Simulation summary

According to PBEsol, the (010) surface of InAl4PAs4 [Cm] (6.1 Å film) has a theoretical band gap Eg of 0.32 eV.
According to SevenNet-l3i5 (machine-learned potential), Zn2Cd2SSeTe2 [Amm2] has a ΔEf of -0.55 eV atom⁻¹.
According to PBEsol+DMFT, the (10-10) surface of Ta2NbC3 [P-3m1] (10.9 Å film) has a highest long-lived on-site d-electron moment in the paramagnetic (PM) phase of 0.078 μB, a largest equal-time local magnetic moment of any d shell of 1.655 μB and a quasiparticle mass renormalization of 1.014.
At the r2SCAN level, Ag substituting for Zr in t-ZrO2 (12.5% Ag-doped) shows a c-axis length of 5.255 Å, an average bond length at the dopant site (4 nearest neighbors) of 2.081 Å and a lattice volume change on a per-atom basis of 1.455 %.
At the PBEsol+DMFT level, Se substituting for Cl (site 2 of 2) in NiCl2 [P6_3mc] (1 of 16 replaced) shows a highest long-lived on-site d-electron moment in the paramagnetic (PM) phase of 1.873 μB and a largest equal-time local magnetic moment of any d shell of 1.910 μB.
According to optB88-vdW, a (100)-oriented surface of TiCo [Pnma] (7.8 Å slab) has a density of states within about 0.2 eV of the Fermi energy of 0.919 states/eV per atom.
According to r2SCAN+rVV10, Au substituting for Co in Ti2Mn2IrCoGe2 [P-4m2] (1 in 4) (remark: doubtful: it includes the strain energy of another functional's geometry) has a substitutional energy of 2.40 eV.
At the PET-OMat-S (machine-learned potential) level, a neutral Zn vacancy (site 2 of 5) in MgZn5S5Te [P3m1] (48-atom cell, from the pure elements) shows an E_form of 2.60 eV.
At the PBEsol level, the (110) surface of FeIrCo4 [Pmmm] (6.2 Å film) (remark: not the ground state) shows a magnetic moment per atom of 1.53 μ_B/atom.
At the PET-OMat-S (machine-learned potential) level, Mg9AlPd4Cu2 [Cm] (dopant pair: middle) shows a defect–defect interaction energy (negative if attractive) of 0.009 eV.
At the SG4 level, a (11-20)-oriented surface of CaAu2Al [R-3m] (8.9 Å slab) (remark: doubtful) shows a density of states within about 0.2 eV of the Fermi energy of 0.637 states/eV per atom.
According to optB88-vdW, a (001)-oriented surface of Zr3Au2Zn4 [C2/m] (21.0 Å slab) (remark: doubtful: it includes the strain energy of another functional's geometry) has a γ_surf of 1.66 J m-2.
At the HSEsol level, Nb at a substitutional site in alpha-Sn (12.5% Nb-doped) shows a density of states within about 0.4 eV of the Fermi energy of 0.480 states/eV per atom.
At the LDA level, Hf2Ti2Te5SSe2 [P1] shows a theoretical band gap Eg of 0.00 eV.
According to r2SCAN+D3(BJ)-ATM, a neutral native F interstitial in Ba2F2BrI [P4mm] (24-site supercell) (remark: doubtful) has a net magnetic moment of the simulation cell (spin only) of 0.333 μB and a largest single-site spin moment (m_max) of 0.104 μB.
According to r2SCAN, FeSnPb [Ima2] has a ρ_calc of 9.841 g/cm³, a mean nearest-neighbour (NN) spacing of 2.833 Å, a cell length a of 5.423 Å, a unit-cell edge length b of 6.903 Å, a c-axis length of 6.883 Å and an average distance d_avg from Sn to the 15 nearest atoms of 3.325 Å.
At the PBEsol level, PtAg2Cu4 [R3m] shows a lowest optical-branch frequency at the BZ center (negative for an imaginary mode) of 38.16 cm-1.
At the r2SCAN level, In substituting for Sb in Zr6CuSb2 [P-62m] (16.7% In-doped) shows a cell length a of 7.756 Å, a c-axis length of 3.747 Å, an average bond length at the dopant site (9 nearest neighbors) of 3.024 Å and a lattice volume change on a per-atom basis of 0.211 %.
According to PBEsol, a neutral As vacancy in Ag2SnAsSe4 [P1] (32-atom simulation cell, with respect to the elemental phases) has an E_form of 0.20 eV.
At the r2SCAN level, a (100) film of CoAu2Zn5 (about 8 Å thick (on the ordered crystal's own axes), with Ag for the outermost Au) (remark: doubtful: the cell isn't fully relaxed) shows a density of states within about 0.2 eV of the Fermi energy of 0.273 states/eV per atom, a spin polarisation near the Fermi level of -10.49 % and a largest single-site spin moment (m_max) of 1.754 μB.
According to rev-vdW-DF2, ZrH2S2 [C2/m] has an incompressibility of 17 GPa.
According to r2SCAN+rVV10, a neutral Ge-on-Ir antisite defect (10-fold site) in Ir5Ge7 [I4mm] (36-site supercell) has a density of states within about 0.4 eV of the Fermi energy of 0.198 states/eV per atom.
According to r2SCAN+D3(BJ), a neutral Se vacancy (next to 1 Sn and 2 Ta) in TaSn2S4Se2 [P1] (36-atom cell) has an average outward movement of the atoms coordinating the defect site of 0.405 Å and a max. displacement of host atoms of 0.540 Å.
At the HSE06 level, Sn substituting for Sb in Sc2AsSb [R-3m] (1 of 7 replaced) shows a density of states within about 0.4 eV of the Fermi energy of 0.180 states/eV per atom.
At the PBEsol level, BaSr3Zn2 [C2/m] shows a Debye temperature derived from elastic moduli of 130.2 K.
According to rVV10, Bi substituting for Pt in sudovikovite (PtSe2) (1 of 9 replaced) (remark: doubtful: it relaxed to a cell whose proportions differ from the given one's by over 8%) has a density of states within about 0.4 eV of the Fermi energy of 0.324 states/eV per atom.
At the r2SCAN level, a (10-10)-oriented surface of La3FeAl3Si2 [P-62m] (12.2 Å slab) shows a mean nearest-neighbour (NN) spacing of 2.648 Å, a geometric slab thickness excluding atomic radii of 10.92 Å and a shortest interatomic contact of 2.367 Å.
As measured, SrMnSb2 (orthorhombic Pnma) has an ordered moment of 3.8 μB (for Mn, neutron diffraction). At the HSE06 level, SrMnSb2 [P4/nmm] (remark: not the ground state) shows a density of states within about 0.2 eV of the Fermi energy of 0.303 states/eV per atom, a spin polarisation near the Fermi level of -6.07 % and a largest single-site spin moment (m_max) of 4.394 μB.
According to PBEsol, Ba6TiO8 [Fm-3m] has a volume per atom of 19.6 Å³ per atom.
According to SG4, a (100)-oriented surface of ThCuAsO [P4/nmm] (3.9 Å slab) has a work function φ of 3.68 eV.
According to PBEsol, a neutral Sn-on-Pd antisite defect in Sc3Pd2NiSn3 [P-62m] (27-atom simulation cell, with respect to the elemental phases) has an E_form of 2.09 eV.
According to HSE06+D3(BJ), As substituting for S (site 2 of 3) in HfSnS3Te [P3m1] (1 in 12) has a density of states within about 0.4 eV of the Fermi energy of 0.149 states/eV per atom.